{"compound": "NbZnAl2", "space_group": "I4/mmm", "method": "r2SCAN meta-GGA", "atomic volume [Å3/atom]": 15.4}
{"compound": "CsTlO2", "space_group": "R-3m", "method": "r²SCAN, of the electrons alone, at long wavelengths", "index of refraction (n)": 2.262, "linear birefringence": 0.268}
{"compound": "tetragonal CsReO4", "space_group": "I41/a", "method": "HSE06 hybrid DFT", "calculated smallest direct gap [eV]": 5.96}
{"compound": "Sr2Ca2Pd", "space_group": "P4/mmm", "method": "r2SCAN meta-GGA", "spectrally averaged (700–1350 nm) volume-normalised absorption of a small nanosphere in water [μm² per μm³]": 6.6, "spectrally averaged (400–700 nm) volume-normalised absorption of a small nanosphere in water [μm² per μm³]": 60.8}
{"compound": "β-CaGe2", "method": "rev-vdW-DF2", "enthalpy of formation [eV atom⁻¹]": -0.54}
{"compound": "Li3B5O9", "space_group": "P21", "method": "r2SCAN meta-GGA", "position of the strongest infrared absorption line in the range 770 to 1250 cm⁻¹ [1/cm]": 865, "intensity of the strongest IR band in the 770–1250 cm⁻¹ region relative to the total IR intensity at all frequencies [%]": 8, "integrated intensity of the strongest infrared band in the 770–1250 cm⁻¹ region [km/mol per formula unit]": 1314, "total IR intensity per unit volume between 770 and 1250 cm⁻¹ [km/mol per Å³]": 74.25}
{"compound": "HfTiNiRh5", "space_group": "P4/mmm", "system": "element: Ni", "method": "r²SCAN, with a core hole", "average Ni 2p3/2 binding energy (core-hole method) [eV]": 852.16, "largest Ni 2p3/2 core-level shift between any two sites [eV]": 0.00}
{"compound": "Ac2MgGeO6", "space_group": "Fm-3m", "method": "r2SCAN meta-GGA", "electron effective mass [m_e]": 0.47}
{"compound": "Cs7RbTe2S10", "space_group": "P1", "method": "HSE06 hybrid DFT", "calculated smallest direct gap [eV]": 2.24, "calculated band-gap energy (incl. SOC) [eV]": 2.24}
{"compound": "MgPtIn2", "space_group": "Fm-3m", "method": "r2SCAN meta-GGA", "atomic volume [Å3/atom]": 19.2}
{"compound": "Ta2H7SiAs3O18", "space_group": "P1", "method": "r2SCAN meta-GGA", "remark": "without LO-TO splitting", "maximum zone-center phonon frequency (no LO-TO splitting) [1/cm]": 3713}
{"compound": "Li2MgBr4", "space_group": "Pmn21", "method": "r2SCAN meta-GGA", "largest squared coupling factor of the longitudinal thickness mode [%]": 6.9, "d33,max [pC/N]": 16.5, "e33,max [C m⁻²]": 0.26, "maximum e31,f [C m⁻²]": 0.19, "g33,max [mV m/N]": 355.0, "largest ratio of the squared effective piezoelectric coefficient e31,f to the absolute permittivity [GPa]": 0.9}
{"compound": "Li2Ti(BO3)2", "space_group": "R-3", "method": "HSE06, of the electrons alone, at long wavelengths", "linear birefringence": 0.163, "index of refraction (n)": 1.865}
{"compound": "Ga2SbSeBr", "space_group": "Cmc21", "method": "HSE06+D3", "net magnetic moment μ [μB per atom]": 0.00}
{"compound": "delafossite AgAlO2", "space_group": "R-3m", "method": "r2SCAN meta-GGA", "frequency of the highest optical mode at q = 0 neglecting LO–TO splitting [1/cm]": 712, "position of the strongest IR band [1/cm]": 481, "fraction of the total IR intensity in the strongest line [%]": 60, "IIR of the most intense line [km/mol per formula unit]": 1655, "total IR intensity per unit volume [km/mol per Å³]": 62.73, "observed": "highest zone-centre phonon = 711 cm⁻¹ (3-layer polytype, powder, Raman)"}
{"compound": "Hf2WB2", "space_group": "P4/mbm", "method": "r2SCAN meta-GGA", "density [g cm⁻³]": 14.01, "energy relative to competing phases [meV per atom]": 84, "cohesive energy of the solid [eV atom⁻¹]": 7.22, "electronic density of states at the Fermi level N(EF) [per eV per atom]": 0.41}